{"formula": "BeBr2", "sg": "Ibam", "measured": "volume = 26.77 Å³/atom (diffraction)", "xc": "MACE-MPA-0 (a learned potential that was trained on PBE), at its own relaxed structure and not DFT's", "cell volume per atom [Å³/atom]": 33}
{"formula": "Ca2MgSi2O7", "sg": "P-421m", "measured": "volume = 12.82 Å³/atom (348 K, diffraction)", "xc": "vdW-DF2", "cell volume per atom [Å³/atom]": 13}
{"formula": "Ruddlesden–Popper Sr3Ti2O7", "sg": "I4/mmm", "measured": "volume = 12.92 Å³/atom (diffraction)", "xc": "vdW-DF2", "cell volume per atom [Å³/atom]": 14}
{"formula": "NdGaO3 (neodymium gallate)", "sg": "Pnma, No. 62", "measured": "volume = 11.44 Å³/atom (diffraction)", "xc": "vdW-DF3-opt2", "cell volume per atom [Å³/atom]": 12}
{"formula": "PbCl2-type thorium disulfide", "measured": "volume = 22.29 Å³/atom (diffraction)", "xc": "r2SCAN0", "cell volume per atom [Å³/atom]": 22}
{"formula": "TaFe2", "sg": "P63/mmc", "xc": "optB88-vdW", "cell volume per atom [Å³/atom]": 13}
{"formula": "La2O2Te (lanthanum oxytelluride)", "sg": "I4/mmm, No. 139", "measured": "volume = 22.26 Å³/atom (diffraction)", "xc": "r2SCAN", "cell volume per atom [Å³/atom]": 22}
{"formula": "alpha-IrV", "sg": "Cmmm, No. 65", "measured": "volume = 13.67 Å³/atom (diffraction)", "xc": "revPBE+D3", "cell volume per atom [Å³/atom]": 13}